Compound & Space group & Case & lab value & Theory & Remark & Result \\
\hline
Sr₄Cu(PO₄)₃ & No. 122 & - & - & DFT-r2SCAN & - & average volume per atom 14 Å3/atom \\
NiGaGe(0001) slab & No. 166 & - & - & DFT-r2SCAN & - & energy of adsorption of CO (r²SCAN meta-GGA) -0.78 eV \\
W8O23(O2) & P1 & - & - & DFT-r2SCAN & - & calculated energy band gap 1.5 eV \\
PaFe₄P₁₂ & No. 204 & - & - & DFT-r2SCAN & - & average volume per atom 14 Å3/atom \\
NaCaSbO₄ & No. 60 & - & - & DFT-r2SCAN & - & self-trapped hole (STH) binding energy 1.25 eV; self-trapped hole level depth 2.93 eV \\
La4MgAl2O10 & I4/mmm & no spin & - & DFT-r2SCAN & - & average volume per atom 12 Å3/atom \\
Gd₂MgZrO₆ & No. 73 & - & - & DFT-HSE06 & - & calculated energy band gap 5.1 eV \\
InHf₄S₈(210) slab & No. 216 & - & - & DFT-r2SCAN & - & work function Φ 3.9 eV \\
RbOH & Cmc21 & - & - & DFT-r2SCAN & - & modulus of rigidity (G) 13 GPa; Young's modulus 33 GPa \\
AgIn(CO₃)₂(0001) slab & No. 176 & - & - & r2SCAN+rVV10 & - & IP 5.6 eV \\
magnesium indium oxide & No. 74 & - & - & DFT-r2SCAN & - & density 6.02 g/cm³; energy relative to competing phases 33 meV atom⁻¹; atomisation energy per atom 4.69 eV per atom \\
K₄SnSe₄ & No. 218 & - & - & the study of doping limits (r2SCAN+rVV10, against HSE06's band edges) & - & E_CBM − E_pin for n-type doping -0.05 eV \\
La₂Cu(SeO₃)₄(010) slab & No. 14 & - & - & r2SCAN+U+rVV10 & perhaps lowered by a distortion & specific surface energy 0.7 J/m² \\
Mg₅Nb₄O₁₅ & No. 1 & - & - & DFT-r2SCAN & - & calculated energy band gap 3.7 eV \\
Hf₅NbS₈ & No. 6 & - & - & DFT-r2SCAN & - & average volume per atom 21 Å3/atom \\
Mn7Ge4 & P63/mmc & - & - & DFT-r2SCAN & the magnetic order is undecided & total magnetic moment per atom 0.8 Bohr magnetons per atom \\
β-lead(II) oxide(001) slab & No. 57 & atoms: as cut, against: water & - & r2SCAN+rVV10 & - & ionization potential (semilocal DFT) 5.34 eV; EA (semi-local DFT) 2.96 eV \\
Mo₃Ge₆H & No. 5 & without spin polarization & - & DFT-r2SCAN & - & density 8.53 g/cm³; atomisation energy per atom 4.14 eV per atom; total DOS at the Fermi energy 0.432 per eV per atom \\
Mo₅OsGaSi(001) slab & No. 99 & slab: large & - & DFT-r2SCAN & - & energy of adsorption of H₂O (r²SCAN meta-GGA) -0.85 eV; energy of adsorption of NH₃ (r²SCAN meta-GGA) -1.40 eV; r2SCAN adsorption energy difference (H₂O minus NH₃) 0.55 eV \\
KAlP2 & C2221 & (100) surface & - & DFT-r2SCAN & - & specific surface energy 0.2 J/m² \\
MoPo₂(0001) slab & No. 194 & - & - & r2SCAN+rVV10 & - & specific surface energy 0.2 J/m² \\
NbPd₁₇Au₇Zn₁₁Al₁₂(0001) slab & No. 156 & slab: large & - & DFT-r2SCAN & - & r²SCAN adsorption energy of H -0.34 eV; r²SCAN adsorption energy of N -1.30 eV; hydrogen adsorption energy minus nitrogen adsorption energy with the r2SCAN meta-GGA functional 0.96 eV \\
ZrSb2 & I4/mcm & (110) surface, slab: large & - & DFT-r2SCAN & - & r²SCAN adsorption energy of F -1.43 eV \\
inverse spinel nickel gallate & No. 91 & - & - & r2SCAN+U & - & modulus of rigidity (G) 93 GPa; Young's modulus 244 GPa \\
W₂Co₃Si Laves phase & - & - & - & DFT-r2SCAN & - & E_f -0.2 eV per atom \\
CaPd₄Al(001) slab & No. 123 & - & - & RPBE & - & RPBE ΔE_ads(*H) -0.42 eV \\
PbMgO₃ & No. 148 & - & - & DFT-r2SCAN & - & modulus of rigidity (G) 66 GPa; Young's modulus 171 GPa \\
rock-salt barium sulfide & No. 225 & - & formation enthalpy -459 kJ/mol (298 K, thermochemical tables) & DFT-r2SCAN & - & E_f -2.4 eV per atom \\
Pb₂CdZnBr₈ & No. 82 & - & - & DFT-HSE06 & - & calculated energy band gap 4.2 eV \\
Sc5O2N3 & R-3m & - & - & DFT-r2SCAN & - & average volume per atom 11 Å3/atom \\
RhIr₃P₂(110) slab & No. 109 & - & - & DFT-r2SCAN & - & specific surface energy 2.0 J/m² \\
CaHf(PO₄)₂ & No. 12 & - & - & r2SCAN+U ΔSCF, scaled to measurement & - & estimated energy of the first Ce³⁺ 4f–5d absorption band 4.10 eV \\